DFT results

Crystal  Symmetry  System  expt.  Functional  Theoretical minimum direct band gap [eV]
BiNbS₂Se₂  -  atomically thin sheet, biaxial in-plane strain ε = +1.5%  -  HSE06@PBE  1.070
h-BN  -  biaxially strained by +3% in the (0001) plane  BN (hexagonal (layered), P63/mmc): smallest direct gap = 6.42 eV (film, 300 K, photocurrent excitation spectroscopy)  rev-vdW-DF2  3.288
InN₄Sc₂Y  R3m, No. 160  -  -  HSE06+D3(BJ)  2.697
MgOP₄Y₄  P4̄3m, No. 215  -  -  HSE03  0.471